BiPd [P63/mmc] by CHGNet 0.3.0 (machine-learned potential) -> mean atomic volume 23.2 Å³ per atom [lab value: volume = 22.04 Å³/atom (diffraction)]
L12 Ag3In by SCAN -> ⟨vF⟩ 12.71 10⁵ m/s
Cd3MgSeTe4Zn [C222] by rSCAN -> directionally averaged hole effective mass (harmonic mean) 0.265 m_0
MgZn2Se3 [P3m1] by DFT-LDA -> E_form -0.84 eV/atom
L12 YPd3 [Pm-3m] by PET-OMat-S (machine-learned potential) -> E_form -0.87 eV/atom [lab value: formation enthalpy = -316 kJ/mol (direct synthesis calorimetry)]
GeN2OSi [Cm], (001) in-plane biaxial strain of -1.5% by DFT (PBEsol) -> d_max from Ge to its first coordination shell 1.833 Å, strain component in the direction normal to (001) 0.319 %
CuO [P63mc] by r2SCAN meta-GGA -> E_form -0.52 eV/atom [lab value: CuO (monoclinic, C2/c): formation enthalpy = -155.2 kJ/mol (298 K)]
alpha-BeCl2 [Ibam], (100) in-plane biaxial strain of +1% by r²SCAN+D3(BJ) (remark: without LO-TO splitting) -> top zone-centre optical mode 689 cm^-1
Ge3N8Si3 [Pm] by MACE-MPA-0 (machine-learned potential) -> mean atomic volume 11.6 Å³ per atom
HgMgTe3Zn [P3m1], (0001) in-plane biaxial strain of -4.5% by PBE+D3 -> mean atomic volume 31.1 Å³ per atom
CHfMoN [R3m] by AM05 -> E_form -0.83 eV/atom
Mo3S8W [Pmm2] by PET-OMAD-S+D3(BJ) (machine-learned potential) -> softest optical mode frequency at q = 0 (negative if unstable) 37.99 cm^-1
L10 NiPt, without spin polarization by RPBE -> electronic density of states near the Fermi level (within about 0.4 eV) 1.901 states/eV per atom, total energy relative to the FM-initialised calculation 63.40 meV per Ni atom
GeNi2Pt2Si3 [P4mm] by PET-OMat-S (machine-learned potential) -> elastic constant C44 68.90 GPa
rock salt PY by vdW-DF2 -> mean atomic volume 24.2 Å³ per atom [lab value: volume = 22.57 Å³/atom (diffraction)]
NiPdSi [F-43m] by DFT (PBEsol) -> mean atomic volume 14.1 Å³ per atom
diamond (C), (111) in-plane biaxial strain of -1% by DFT (PBEsol) -> mean atomic volume 5.5 Å³ per atom [lab value: unstrained C (Fd-3m): volume = 5.67 Å³/atom (293 K, diffraction)]
MoS4Se4W3 [P3m1], (0001) in-plane biaxial strain of -1% by DFT (PBEsol) -> theoretical band gap Eg 0.73 eV
GeO4Sn3 [Cm] by rVV10 -> mean atomic volume 17.9 Å³ per atom
TiO2 [P6222] by PET-MAD-S 1.6 (machine-learned potential) -> mean atomic volume 19.8 Å³ per atom [lab value: TiO2 (P42/mnm): volume = 10.41 Å³/atom (diffraction)]
OPYZn [R-3m] by DFT (PBEsol) -> density 5.213 g cm⁻³, mean nearest-neighbour distance 2.295 Å, unit cell dimension a 3.848 Å, lattice parameter c 29.99 Å, avg. NN distance at the Y site (4 neighbors) 2.277 Å [lab value: a = 3.883 Å]
BaO6SrTi2 [P4/mmm], uniaxial strain ∥ [100]: -2.4% by rigid-ion Morse (force field) -> strain energy 5.767 meV atom⁻¹, σ (uniaxial, tension positive) -6.292 GPa
AlGaSb2 [P3m1], uniaxial strain ∥ [11-20]: +0.75% by DFT (PBEsol) (remark: doubtful: the gap is so narrow that the bands may be inverted) -> directionally averaged hole effective mass (harmonic mean) 0.075 m_0
HfN4Si2 [Pm], uniaxial strain ∥ [010]: -3%, transverse dimensions constant by DFT-LDA -> strain energy 13.69 meV atom⁻¹, σ (uniaxial, tension positive) -12.55 GPa